compound  space group  case  method  result  lab value
cobalt titanium trioxide  R3c  -  r2SCAN meta-GGA  largest atomic moment 2.49 μB; magnetisation 0.00 T; lead of parallel spins over the best other order -15 meV per magnetic atom  CoTiO3 (ilmenite, R-3): ordered moment = 3.08 μB (for Co, 1.5 K, neutron powder diffraction)
yttrium oxyorthogermanate(10-1) slab  C2/c  -  r2SCAN meta-GGA  adsorption energy of whole H2 in r2SCAN -0.15 eV  -
Mg2CrRh5B2  P4/mbm  -  r2SCAN meta-GGA  volume 12.8 Å³/atom  -
α-tungsten silicide(110) slab  -  -  RPBE  adsorption energy of whole CO2 in RPBE -0.07 eV  -
GdCu5Al7  Imm2  -  r2SCAN meta-GGA  shear modulus 82 GPa; Young's modulus 200 GPa  -
Y2PtSi  Amm2  -  r2SCAN meta-GGA  density 7.46 g/cm³; energy above competing phases 5 meV/atom; cohesive energy 5.77 eV/atom; states at Fermi level 0.54 per eV per atom  -
Ta4NiGa  I422  -  r2SCAN meta-GGA  calculated band gap 0.00 eV  -
Sc17WMo3O36  P1  -  r2SCAN meta-GGA  volume 11.3 Å³/atom  -
ordered Mg0.8Cd0.2Se  P3m1  P replacing Se  r²SCAN+rVV10, against HSE06's band edges  defect's acceptor level, above the valence-band top 1.03 eV; defect's deepest level, from the nearer band edge 1.03 eV  -
Nd3NSe3(001) slab  Pnma  -  r²SCAN+D4  surface energy 0.53 J/m2  -
Hf3PN  Cmcm  -  r2SCAN meta-GGA  volume 15.3 Å³/atom  -
ReSi17N24  Pm  -  r2SCAN meta-GGA  largest atomic moment 0.39 μB; magnetisation 0.00 T; lead of parallel spins over the best other order -1 meV per magnetic atom  -
Tm2Ni2In  Cmmm  -  r2SCAN meta-GGA  energy of formation -0.58 eV/atom  -
Lu4GeSe3  I4/mmm  -  r²SCAN+rVV10  shear modulus 57 GPa; Young's modulus 140 GPa  -
chalcopyrite AuInSe2  -  -  HSE06 with spin-orbit coupling  band gap by HSE06 with spin-orbit coupling 0.00 eV; inversion energy by HSE06 (negative if inverted) -0.31 eV  -
ordered MgGe0.5Si0.5N2  Pmn2_1  Cr replacing Si  r²SCAN, against HSE06's band edges  defect's donor level, below the conduction-band bottom 2.20 eV; defect's acceptor level, above the valence-band top 3.57 eV; defect's deepest level, from the nearer band edge 1.77 eV  -
FeNi4Pt4  I4/mmm  (301) surface  r2SCAN meta-GGA  work function 5.09 eV  -
TlGe3SbTe5  R3m  -  r²SCAN+rVV10  bulk modulus 38 GPa  -
ZrNiZn4(10-11) slab  R3m  -  RPBE  adsorption energy of O by RPBE -0.55 eV; adsorption energy of CO by RPBE -1.10 eV; adsorption energy of O less that of CO by RPBE 0.55 eV  -
anti-Ruddlesden-Popper Sr4Sb2O  I4/mmm  -  r²SCAN+rVV10  volume 30.3 Å³/atom  -
BiAlSe3  Ama2  -  r²SCAN+rVV10  calculated band gap 1.92 eV  -
Pd13Sn2  P-1  (02-3) surface  RPBE  surface energy 1.01 J/m2  -
ZrBi  Cmcm  -  r²SCAN+rVV10  volume 25.0 Å³/atom  volume = 24.80 Å³/atom (293 K, diffraction)
TaVC(111) slab  P2/m  -  r2SCAN meta-GGA  work function 4.56 eV  -